Calculated properties

CaGa4O7 in C2/c
functional: GGA-PBEsol
mean atomic volume: 13.6 A^3/atom
experiment: volume = 13.36 Å³/atom (diffraction)

Ti3Al in P63/mmc, -1.2% biaxial strain in the (10-10) plane
functional: GGA-PBEsol
mean atomic volume: 15.9 A^3/atom
experiment: unstrained Ti3Al (P63/mmc): volume = 16.72 Å³/atom (300 K, diffraction)